{"compound": "BiBr3", "space_group": "P6322", "system": "-3% biaxial strain in the (0001) plane", "method": "rev-vdW-DF2", "volume per atom [Å³/atom]": 33, "experimental value": "unstrained BiBr3 (C2/m): volume 36.37 Å³/atom (diffraction)"}
{"compound": "ReSeTe", "space_group": "P-6m2", "method": "LDA", "remark": "doubtful: it includes the strain energy of another functional's geometry", "formation energy per atom [eV/atom]": 0.1}
{"compound": "GaAl7P8", "space_group": "Pm", "system": "-1% [010] uniaxial strain", "method": "HSE06", "calculated bandgap energy [eV]": 2.4}
{"compound": "2H-tungsten diselenide", "system": "+1% biaxial strain in (0001), no Poisson relaxation", "method": "GLLB-SC", "calculated bandgap energy [eV]": 1.4, "experimental value": "unstrained WSe2 (P63/mmc): band gap 1.2 eV (indirect)"}
{"compound": "KGaBr3", "space_group": "R3c", "method": "LAK", "remark": "doubtful: it includes the strain energy of another functional's geometry", "formation energy per atom [eV/atom]": -1.3}
{"compound": "WMo2N3", "space_group": "P-3m1", "system": "-1% [1-100] uniaxial strain", "method": "PBEsol", "average transverse strain [%]": 0.249}
{"compound": "TiSnSe4", "system": "2D sheet", "method": "PBE", "work function [eV]": 5.8}
{"compound": "Li2SiO3", "space_group": "Cmc21", "method": "PBE", "remark": "doubtful: it includes the strain energy of another functional's geometry", "formation energy per atom [eV/atom]": -2.5, "experimental value": "formation enthalpy -1648.1 kJ/mol, or -2.8469 eV/atom (298 K)"}
{"compound": "YZrNO2", "space_group": "Pmma", "method": "r²SCAN", "formation energy per atom [eV/atom]": -2.8}
{"compound": "Zr2NbN3", "space_group": "Cmcm", "method": "PBEsol", "remark": "doubtful: it includes the strain energy of another functional's geometry", "E − E(I4/mmm ordering) [meV/atom]": 2.757}
{"compound": "hexagonal Gd2O3", "space_group": "P-3m1", "method": "WC", "largest single-site spin moment (m_max) [μ_B]": 6.896}
{"compound": "rock-salt germanium selenide", "method": "rev-vdW-DF2", "formation energy per atom [eV/atom]": -0.2, "experimental value": "GeSe (Pnma): formation enthalpy -50.3 kJ/mol (298.15 K, fluorine combustion calorimetry)"}